barium bismuth tantalum oxide (Ba2BiTaO6) (R-3) ((0001) biaxial strain, ε = -1.6%) was studied in SevenNet-0+D3(BJ) (machine-learned potential), where its volume equals 15.8 Å3/atom.
NiAs-type PtSn (P6_3/mmc) was studied in DFT-r2SCAN, where its volume equals 20.3 Å3/atom. Measurements on PtSn (P63/mmc) find a volume of 19.81 Å³/atom (diffraction).
Within MACE-MPA-0 (machine-learned potential), cadmium zinc oxide (Cd5ZnO6) (Amm2) is found to have a volume of 15.3 Å3/atom.
Within PBE+U, barium copper vanadium oxide (BaCu3V4O12) (R-3) is found to have a volume of 10.6 Å3/atom.